Simulation summary

At the r2SCAN+rVV10 level, a neutral H interstitial in Mn3FeNi12 (Cmmm) (32-atom cell, from the pure elements) (remark: doubtful: it includes the strain energy of another functional's geometry) shows an E_f of -0.01 eV.

At the SevenNet-0+D3(BJ) (machine-learned potential) level, a two-dimensional crystal of LaH₂I (R3̄m) (1L) shows a cleavage energy of 0.23 J/m².

According to r2SCAN+D3(BJ), Sn₃PtS₅Se₃ (Pm) has a lattice constant a of 6.383 Å, a b of 3.698 Å and a c-axis lattice parameter of 11.86 Å.

At the LDA level, Pb substituting for Al (next to 6 Al, 2 Cu and 6 Ni) in CoNi3Cu2Al6 (Amm2) (1 in 12) (remark: doubtful: it includes the strain energy of another functional's geometry) shows a substitution energy E_sub of 2.79 eV.

At the HSE06 level, a film with its surfaces parallel to the (001) planes of BaRhIn₂ (about 8 Å thick, with gallium in place of the outermost indium) shows a work function φ of 3.56 eV.

According to r²SCAN, γ-molybdenum monocarbide (P6̄m2) has a lattice constant a of 2.911 Å and a c-axis lattice parameter of 2.818 Å. Measurements on it find a = 2.9, c = 2.81 Å (simple hexagonal).

According to r2SCAN+SOC, molybdenum replacing tungsten in β-tungsten monoboride (sublattice concentration 1/14) (remark: doubtful: it includes the strain energy of another functional's geometry) has a substitution energy E_sub of -0.40 eV.

According to SG4, Ti₄Co₇Ge₆ (Im3̄m) has a density of electronic states g(E) within roughly 0.4 eV on either side of the Fermi level of 0.773 states/eV per atom.

At the r2SCAN+SOC level, an Y₃Au₂Zn(110) slab (P4/mmm) (d_slab = 5.0 Å) shows a density of electronic states g(E) within roughly 0.2 eV on either side of the Fermi level of 0.949 states/eV per atom.

According to LDA, Hf2TaIr (P4/mmm) has a calculated energy band gap of 0.00 eV.

According to HSE06, Au substituting for Bi in Mg3Rh3Bi (R-3m) (1 in 4) has a substitution energy E_sub of -0.17 eV.

At the PET-OMat-S (machine-learned potential) level, a neutral vacancy on the technetium sublattice in rubidium hexachlorotechnetate(IV) (Rb₂TcCl₆) (Fm3̄m) (36-atom supercell, elemental reference states) shows an E_f of 6.80 eV.

At the r²SCAN level, Cu2SO5 (C2/m) shows a cell volume per atom of 12.0 Å3/atom. In the lab, it shows a volume of 11.94 Å³/atom (diffraction).

According to PBEsol, a Fe₅Ga(100) slab (Cmmm) (d_slab = 7.8 Å) has a magnetic moment of 1.95 μ_B/atom.

At the optB88-vdW level, the (100) surface of Zr5Ru (C2/m) (15.4 Å film) shows a density of electronic states g(E) within roughly 0.2 eV on either side of the Fermi level of 1.233 states/eV per atom.

At the r²SCAN level, a neutral iron-on-manganese antisite defect (next to 2 Cr, 4 Fe and 6 Mn) in CrMn₅Fe₂ (I4/mmm) (32-atom supercell) (remark: doubtful: the cell may not be fully relaxed) shows a density of electronic states g(E) within roughly 0.4 eV on either side of the Fermi level of 0.837 states/eV per atom.

According to r2SCAN+SOC, dihafnium silicide (Hf₂Si) (P6̄2m) has a cell volume per atom of 18.8 Å3/atom.

According to SevenNet-0 (machine-learned potential), the (100) surface of Na3TaS4 (I-42m) (15.4 Å film) has a specific surface energy of 0.34 J/m².

At the PBEsol level, Ca₃Ta₃WN₇Cl (Cm) (two solute atoms near each other) (remark: doubtful: the cells may differ in a second way, such as a distortion that only some of them made, so their differences needn't come from the stated change) shows a pairwise interaction energy ΔE_int (positive = repulsive) of -3.656 eV.

According to HSE06+D3(BJ), lead replacing tin in Ga₂SnI₆ (R3) (sublattice concentration 1/4) has a calculated largest spacing between adjacent energy levels near the Fermi level of 2.633 eV and a calculated gap between the highest occupied and lowest unoccupied levels of 2.633 eV.

According to r²SCAN, Cl substituting for S in AuCu2GaS4 (I-42m) (1 in 16) has a density of electronic states g(E) within roughly 0.4 eV on either side of the Fermi level of 0.547 states/eV per atom.

At the LDA level, the (10-10) surface of Al5Si (P-62m) (4.2 Å film) shows a work function φ of 4.24 eV.

According to PET-OMat-S (machine-learned potential), B5PAs2Sb2 (Imm2) has a lowest zone-center optical phonon frequency (negative if imaginary) of 96.49 cm-1.

At the HISS level, tungsten replacing niobium in MgNb₂Ir₂ (P4/mbm) (sublattice concentration 1/12) shows a density of electronic states g(E) within roughly 0.4 eV on either side of the Fermi level of 0.388 states/eV per atom.

According to HSE06, a NaLaSe₂(112̄0) slab (R3̄m) (d_slab = 13.0 Å) has a CBM depth below vacuum of 2.36 eV.

According to r²SCAN, a Zr₃CoAl₃Sn₂(101̄0) slab (P6̄2m) (d_slab = 18.1 Å) has a magnetic moment of 0.11 μ_B/atom.

According to LDA, the (100) surface of Mg2ScZn (I4/mmm) (4.5 Å film) has a calculated energy band gap of 0.00 eV.

At the r²SCAN level, LaPtSiGe (Amm2) shows a heat of formation of -1.06 eV per atom.

According to PBEsol, a neutral Au vacancy in PdAu2Ag5 (Pbam) (32-atom cell) has a density of electronic states g(E) within roughly 0.4 eV on either side of the Fermi level of 0.292 states/eV per atom.

According to r²SCAN, molybdenum replacing gallium in wurtzite gallium arsenide (sublattice concentration 1/18) has a substitution energy E_sub of 2.83 eV.

At the HSEsol level, a VPdS₂(112̄0) slab (P6̄m2) (d_slab = 9.2 Å) shows a work function φ of 4.79 eV.

At the PBEsol level, the (001) surface of AgZn4 (Immm) (6.8 Å film) shows a work function φ of 4.34 eV.